Calculated properties

Task: estimate the TASK result for a (010)-oriented surface of calcium silver antimonide (CaAgSb) in Pnma, #62 (9.1 Å thin film).
Answer: E_vac − E_VBM 3.40 eV

Task: estimate the r2SCAN result for a neutral vacancy on the selenium sublattice (site 1 of 3) in Mo3VS5Se3 in Pm, #6 (24-atom supercell, elemental reference states) (remark: doubtful: it includes the strain energy of another functional's geometry).
Answer: energy of formation 2.68 eV

Task: estimate the r2SCAN result for barium strontium niobium oxide (BaSr4Nb4O15) in P3m1, #156.
Answer: electron effective mass m* 0.91 mₑ

In the lab, bulk AuPb3 (I-42m) shows a band gap of 0 eV (a metal, no gap).
Task: estimate the PBEsol result for the (110) surface of AuPb3 in I-42m (8.5 Å film).
Answer: theoretical energy band gap 0.00 eV

Q: What does SCAN+rVV10 give for an ultrathin sheet of ordered Hf0.5Zr0.5Se0.5Te1.5 in Cm, #8 (1 layer thick)?
A: The average DOS within approximately ±0.2 eV of the Fermi level is 0.159 states/eV per atom.

Task: estimate the r2SCAN result for ordered Ta0.6Nb0.4 in I4/mmm, #139.
Answer: a-axis length 3.310 Å and length of lattice vector c 16.46 Å

Task: estimate the HSE06 result for Bi2AsSe in R-3m, #166.
Answer: theoretical energy band gap 0.00 eV

Task: estimate the HSE06 result for Mn substituting for Nb in Hf2NbWC4 in P-1 (1 in 4).
Answer: average DOS within approximately ±0.4 eV of the Fermi level 0.249 states/eV per atom, spin polarisation of the electronic states near the Fermi level 0.41 %, net spin magnetic moment per cell 3.603 μ_B and largest local magnetic moment (spin contribution) 3.511 μ_B

Task: estimate the r2SCAN result for Hf8C2N3(110) surface in C2/m, #12 (11.0 Å thin film).
Answer: mean nearest-neighbour distance 2.205 Å, slab thickness between the outermost nuclei 9.375 Å and minimum distance between any two atoms 2.127 Å

Q: What does r2SCAN give for aluminum at the lead position (site 4 of 4) in Pb7STe6 in P-1, #2 (substituted fraction x = 1/14)?
A: The a-axis length is 4.622 Å, the lattice constant b is 7.878 Å, the length of lattice vector c is 13.57 Å and the atomic volume change ΔΩ/Ω0 is 0.237 %.

As measured, Ba2BiTaO6 (R-3) has a band gap of 3.2 eV (film, 40 nm, optical absorption).
Q: What does r2SCAN give for a neutral O vacancy in Ba2BiTaO6 in R-3 (40-atom cell)?
A: The theoretical largest eigenvalue gap in the neighborhood of the Fermi level is 1.764 eV and the theoretical HOMO-LUMO gap is 1.764 eV.

Q: What does r2SCAN give for NaLiZnO2 in P3m1?
A: The volume per atom is 10.7 Å3/atom.

Q: What does PBEsol+DMFT give for chromium nitride (Cr3N) in P6322, #182?
A: The theoretical energy band gap is 0.00 eV.

Task: estimate the HSE06 result for Ta2VO6 in C2/m.
Answer: largest local magnetic moment (spin contribution) 2.682 μ_B

Q: What does HSE06 give for intermetallic Nb2Rh(100) surface in I4/mcm, #140 (6.2 Å thin film) (remark: doubtful: it includes the strain energy of another functional's geometry)?
A: The γ_surf is 2.60 J/m².

Task: estimate the r2SCAN result for the (101) surface of ScGe in I41/amd (7.6 Å film).
Answer: electron work function 2.79 eV

Task: estimate the MVS result for a (100)-oriented surface of scandium niobium silicide (ScNbSi) in P4/nmm, #129 (7.7 Å thin film).
Answer: average DOS within approximately ±0.2 eV of the Fermi level 1.019 states/eV per atom

Task: estimate the r2SCAN result for the (100) surface of AuSn5Sb4 in I4/mmm (4.2 Å film) (remark: doubtful).
Answer: average DOS within approximately ±0.2 eV of the Fermi level 0.472 states/eV per atom

Q: What does HSE03 give for a (010)-oriented surface of magnesium copper indium telluride (MgCuInTe3) in Cm, #8 (8.9 Å thin film)?
A: The E_vac − E_CBM is 3.57 eV.

Q: What does vdW-DF3-opt1 give for neutral hydrogen at an interstitial site in intermetallic SrAg4In8 in C2/m, #12 (supercell of 26 atoms)?
A: The average DOS within approximately ±0.4 eV of the Fermi level is 0.328 states/eV per atom.

Task: estimate the PBEsol result for Si substituting for As (site 1 of 2) in Ca8As5P in I-4 (1 in 10).
Answer: substitutional energy 1.98 eV

Q: What does PET-OMat-S (machine-learned potential) give for Fe substituting for V in NbV2Ga2 in P4/mbm (1 in 12)?
A: The substitutional energy is 0.62 eV.

Q: What does LDA give for Rb2TiBr4I2(110) surface in C2/m, #12 (12.4 Å thin film) (remark: doubtful: it includes the strain energy of another functional's geometry)?
A: The γ_surf is 0.11 J/m².

Q: What does r2SCAN give for intermetallic Mg3Sc3Pd2Au in P-62m, #189?
A: The a-axis length is 7.187 Å, the length of lattice vector c is 3.927 Å, the ρ is 5.839 g cm⁻³, the mean nearest-neighbour distance is 2.776 Å and the minimum distance between any two atoms is 2.694 Å.